1. CoNi7Ge4Si4 [#6], (010)-plane biaxial strain: +1%: DFT-r2SCAN volume 12.6 Å³ per atom
2. Mn2InB2 [Cmmm]: PET-OMat-S (machine-learned potential) volume 10.6 Å³ per atom
3. BaCaCd2O4 [#123]: DFT-PBEsol volume 15.9 Å³ per atom
4. TaWMoN3 [#146], (0001)-plane biaxial strain: -0.75%: DFT-PBE volume 10.4 Å³ per atom
5. HfZr3Se8 [#164], (0001)-plane biaxial strain: +1%: GFN1-xTB (tight binding) (remark: doubtful: it relaxed to a cell whose proportions differ from the given one's by over 8%) volume 25.0 Å³ per atom
6. TaNbFe4In2 [R-3m]: PET-OMAD-S (machine-learned potential) volume 13.8 Å³ per atom
7. SmPtCoGe2 [#129]: DFT-PBE volume 17.9 Å³ per atom
8. ScRuGe [#189]: DFT (LDA) volume 15.4 Å³ per atom
9. TaWMo2C4 [P-6m2], -1.5% uniaxial strain along [1-100]: PET-OMat-S (machine-learned potential) volume 12.4 Å³ per atom
10. LaScBr4Cl2 [#6], [001] axis strained uniaxially by +1.5%: DFT-PBEsol (remark: doubtful: it relaxed to a cell whose proportions differ from the given one's by over 8%) volume 29.4 Å³ per atom
11. Ga3Al3NSb5 [#156]: DFT (LDA) volume 25.4 Å³ per atom
12. Na2LiCo3O6 [#12], (001)-plane biaxial strain: -1.5%: PET-OMat-S (machine-learned potential) volume 9.1 Å³ per atom
13. Ru11Pt [#25], [100] axis strained uniaxially by -0.75%: GFN1-xTB (tight binding) volume 14.4 Å³ per atom
14. NaWO3 [#221]: DFT (LDA) volume 11.3 Å³ per atom [experimental value: volume 11.41 Å³/atom (diffraction)]
15. HfSi3C2Ge2 [P3m1]: rVV10 volume 15.6 Å³ per atom
16. InB3N4 [#25]: PBE+D3(BJ) volume 11.2 Å³ per atom